First-principles data

- F1 H4 N1 (P-43m, cubic): LDA average volume per atom 5.3 Å³/atom [observed: F1 H4 N1 (P63mc): volume 10.17 Å³/atom (diffraction)]
- As3 Ga1 In4 P2 (R3m, rhombohedral): r2SCAN average volume per atom 26.2 Å³/atom
- Mg2CdHgSe4 (Pm): PBEsol harmonic mean of the directional hole effective masses 0.445 m0
- LiNaMoO4 (I-4): BEEF-vdW (remark: doubtful) harmonic mean of the directional hole effective masses 7.003 m0
- Sc-Ag-Cu-Sn compound ScAgCuSn (F-43m, cubic): r2SCAN min. optical phonon freq. at Γ (imag. as negative) 102.7 1/cm
- BaCaHgF₆ (barium calcium mercury fluoride) (Imm2, orthorhombic): PBEsol+D3(BJ) (remark: doubtful: it includes the strain energy of another functional's geometry) heat of formation -3.08 eV per atom
- AgHg₂InS₄ (silver mercury indium sulfide) (I-42m, tetragonal), +2% uniaxial strain parallel to [001]: r2SCANh calculated band gap 0.87 eV
- ilmenite-type ZnTiO₃, +1.5% uniaxial strain parallel to [0001]: HSE06+BSE lowest direct exciton binding energy 0.412 eV, lowest dipole-allowed exciton energy 4.391 eV, n(589 nm) with excitonic effects 2.398
- Ti-Mn compound Ti₃Mn (Immm, orthorhombic), at a pressure of 1.5 GPa: PBEsol (remark: without LO-TO splitting) highest Γ-point phonon frequency 276 1/cm
- NiAs-type BaO (P6₃/mmc, hexagonal): HSE06 average volume per atom 20.4 Å³/atom
- CdCo2P2 (I4/mmm): r2SCAN (remark: without LO-TO splitting) highest Γ-point phonon frequency 457 1/cm
- Al1 Ga1 N1 P1 (R3m, rhombohedral), (0001) in-plane biaxial strain of +1%, no out-of-plane cell relaxation: r2SCAN avg. NN distance rNN 2.043 Å, smallest first-neighbour distance of gallium 2.137 Å, maximum first-shell Ga–neighbour separation r_max 2.332 Å